Within HSE06 with spin-orbit coupling, CdCaTe2 in #122 is found to have a calculated band gap of 2.55 eV.
Within DD-r²SCANH, wurtzite AlN in P63mc is found to have a calculated band gap of 6.67 eV. Experimentally, it has a band gap of 6.0 eV (hexagonal).
Within an optimally tuned hybrid with spin-orbit coupling, GaAl3N4 in Pm is found to have a calculated band gap of 5.58 eV. Measurements on GaAl3N4 (alloy, P63mc) find a band gap of 5.2 eV (film, doped, 295 K, photoluminescence).
Within DFT-HSE06, α-silver gallium oxide is found to have a calculated band gap of 2.05 eV. In the lab, it shows an optical gap of 2.4 eV (powder, optical onset).
Within r²SCAN+U, V6SnO12 in #87 is found to have a calculated band gap of 0.08 eV.
Within r²SCANh, RuSe2 in Pa-3 is found to have a calculated band gap of 1.23 eV. Experimentally, it has an optical gap of 1.0 eV (300 K, direct).
Within DFT-HSE06, Ti2O(PO4)2·2H2O in P-1 is found to have a calculated band gap of 4.57 eV.
Within DFT-HSE06, SrO in Pm-3m is found to have a calculated band gap of 4.33 eV. Experimentally, SrO (Fm-3m) has a band gap of 5.8 eV.
SnSe3 in #12 was studied in DFT-HSE06, where its calculated band gap equals 0.00 eV.
Ga2Pt5Y in #139 was studied in DFT-r2SCAN, where its calculated band gap equals 0.00 eV.
Li2B2S5 in #63 was studied in r²SCAN+rVV10, where its calculated band gap equals 2.78 eV.
IrSnTe in #14 was studied in DFT-r2SCAN, where its calculated band gap equals 0.65 eV.
Within r²SCAN+U+rVV10, Cu3SiO4 in #85 is found to have a calculated band gap of 0.87 eV.
Within DFT-HSE06, InLiK2As2 in #64 is found to have a calculated band gap of 1.42 eV.
NaBaBS3 in P21/c was studied in r²SCAN+rVV10, where its calculated band gap equals 2.81 eV.
rubidium germanium iodide (RbGeI3) in #221 was studied in DFT-HSE06, where its calculated band gap equals 0.77 eV.